Computed values

When Sn2(BF4)F3 (P21/c) is measured, the volume is 16.80 Å³/atom (diffraction). According to r2SCAN+rVV10, Sn2(BF4)F3 (No. 5) has a volume of 16.0 Å³/atom.

As measured, BaSm2CoO5 (Immm) has a volume of 14.54 Å³/atom (diffraction). At the r2SCAN+U level, BaSm2CoO5 (No. 71) shows a volume of 14.6 Å³/atom.

As measured, Li3VO4 (Pmn21) has a volume of 10.65 Å³/atom (diffraction). At the r2SCAN+U level, Li3VO4 (No. 31) shows a volume of 10.5 Å³/atom.

At the DFT-r2SCAN level, Ca2YN2 (No. 164) shows a volume of 20.4 Å³/atom.

At the DFT-HSE06 level, NaSrRe3O12 (No. 176) shows a volume of 17.8 Å³/atom.

At the DFT-r2SCAN level, FeGaAl (No. 107) shows a volume of 12.9 Å³/atom.

According to DFT-HSE06, CaGeF6 (No. 33) has a volume of 14.5 Å³/atom.

According to r2SCAN+U+rVV10, SrCrTeO6 (C2/c) has a volume of 13.4 Å³/atom.

In experiments on Ca2CoWO6 (P21/c), the volume is 11.67 Å³/atom (diffraction). At the DFT-PBE level, Ca2CoWO6 (P21/c) shows a volume of 11.8 Å³/atom.

In the lab, MgF2 (P42/mnm) shows a volume of 10.73 Å³/atom (diffraction). According to DFT-PBE, sellaite (MgF2) has a volume of 11.4 Å³/atom.

According to r2SCAN+rVV10, PdGeO3 (No. 51) has a volume of 12.4 Å³/atom.

At the DFT-r2SCAN level, CaCdS2 (No. 156) shows a volume of 24.7 Å³/atom.

At the r2SCAN+rVV10 level, Rb2SiF6 (P-3m1) shows a volume of 14.4 Å³/atom.

According to DFT-PBE, Mn2Hf3Ta2O13 (C2/m) has a volume of 13.9 Å³/atom.

At the DFT-PBE level, BaMnAgSb2 (No. 119) shows a volume of 27.7 Å³/atom.

At the r2SCAN+U level, YbCrTeO6 (No. 113) shows a volume of 11.8 Å³/atom.